DFT (LDA) run on Si6GeC5 [#157] finished: volume = 11.4 Å³/atom
DFT-PBEsol run on indium gallium aluminum phosphide (In2Ga3AlP6) [#25] finished: volume = 21.8 Å³/atom
SCAN+rVV10 run on scandium nickel arsenide (Sc2NiAs) [#38] finished: volume = 17.4 Å³/atom
DFT (LDA) run on CuPt-ordered Ga2AsSb, under biaxial strain of +3% in the (0001) plane finished: volume = 26.2 Å³/atom
DFT-r2SCAN run on Cd2SSe [#8] finished: volume = 27.1 Å³/atom
DFT (LDA) run on WMo3Se7Te [#156], P = 4.5 GPa finished: volume = 18.6 Å³/atom
HISS run on InGa2AlN2As2 [#6] finished: volume = 17.0 Å³/atom
DFT-PBEsol run on zinc-blende CdS [F-43m] finished: volume = 24.8 Å³/atom; vs experiment: volume 24.81 Å³/atom (diffraction)